Simulation summary

As measured, unstrained CoF2 (P42/mnm) has an ordered moment of 2.57 μB (for Co, at a low temperature). cobaltous fluoride (space group P4₂/mnm, tetragonal) (fixed MnF₂ cell) was studied in PBE+U, where its largest spin moment on one atom equals 2.714 μB.
Within PBE+U, MnBiS₂Cl (space group C2/m, monoclinic) (ε_biax = +3% in the (001) plane, all other strains zero) is found to have a largest spin moment on one atom of 4.569 μB.
EuIn2Si2 (space group P4mm) was studied in PBEsol, where its largest spin moment on one atom equals 6.565 μB.
Within PBE+U, Na₆Ti₂CrF₁₈ (space group P321, trigonal) is found to have a largest spin moment on one atom of 2.000 μB.
Within rev-vdW-DF2, MnPTe3 (space group C2) is found to have a largest spin moment on one atom of 2.485 μB.
Within PBE+U, KFeSiO₄ (space group Pna2₁, orthorhombic) is found to have a largest spin moment on one atom of 4.260 μB.
Within LDA+U, a freestanding sheet of vanadium trichloride (remark: not the ground state) is found to have a largest spin moment on one atom of 1.913 μB.
Within SCAN, Li₂CoGeO₄ (space group P2/m, monoclinic) is found to have a largest spin moment on one atom of 2.636 μB.
BiMn₂VO₇ (space group Cm, monoclinic) ((001)-plane biaxial strain: +2%) was studied in PBE+U, where its largest spin moment on one atom equals 3.887 μB.
CrFeO3 (space group R-3) was studied in r2SCAN, where its largest spin moment on one atom equals 4.060 μB.
Within PBEsol, BaFe₂HfO₆ (space group R3, rhombohedral) ((0001)-plane biaxial strain: -1.2%) is found to have a largest spin moment on one atom of 3.644 μB, an energy relative to the unstrained cell of 3.486 meV/atom and a mean in-plane stress, positive in tension of -3.678 GPa.
Mn₂AsCl (space group P4mm, tetragonal) was studied in HSEsol, where its largest spin moment on one atom equals 4.164 μB.